Computed values

Within GGA-PBEsol, plutonium monosilicide (PuSi) (Fm-3m) (remark: not the ground state; without LO-TO splitting) is found to have a top zone-centre optical mode of 235 cm^-1.

When CO2 (alpha-CO2 (cubic), Pa-3) is measured, the highest zone-centre phonon is 2344 cm⁻¹ (film, 65 K, infrared transmission spectroscopy). carbon dioxide (CO2) (Pbcn) was studied in HSE06+D3 (remark: without LO-TO splitting), where its top zone-centre optical mode equals 2460 cm^-1.

Within MACE-MPA-0 (machine-learned potential), Ti2ReIr2CoAl2 (P-4m2) (remark: without LO-TO splitting) is found to have a top zone-centre optical mode of 340 cm^-1.

Within GGA-PBEsol, YSc2GaN4 (Cm) (remark: without LO-TO splitting) is found to have a top zone-centre optical mode of 622 cm^-1.

CoNiMn2 (P-6m2) was studied in GGA-PBEsol (remark: without LO-TO splitting), where its top zone-centre optical mode equals 321 cm^-1.

Within GGA-PBEsol, MnInF6 (R-3m) (remark: without LO-TO splitting) is found to have a top zone-centre optical mode of 596 cm^-1.

Within PET-OMat-S (machine-learned potential), ordered Ba0.5Ca0.5O (P4/nmm) (remark: without LO-TO splitting) is found to have a top zone-centre optical mode of 461 cm^-1.

Within PET-OMAD-S (machine-learned potential), InZrCu4 (F-43m) (remark: without LO-TO splitting) is found to have a top zone-centre optical mode of 295 cm^-1.

Ti6ZnBi2 (P-62m) was studied in SevenNet-0 (machine-learned potential) (remark: without LO-TO splitting), where its top zone-centre optical mode equals 269 cm^-1.

Within PET-OMAD-S+D3(BJ) (machine-learned potential), ordered GaP0.2As0.4Sb0.4 (I-4m2) (remark: without LO-TO splitting) is found to have a top zone-centre optical mode of 338 cm^-1.

YBiO4 (I4_1/amd) was studied in MACE-MPA-0 (machine-learned potential) (remark: without LO-TO splitting), where its top zone-centre optical mode equals 600 cm^-1.

Cs4CdAs2 (R-3m) was studied in BLYP+D3(BJ) (remark: without LO-TO splitting), where its top zone-centre optical mode equals 243 cm^-1.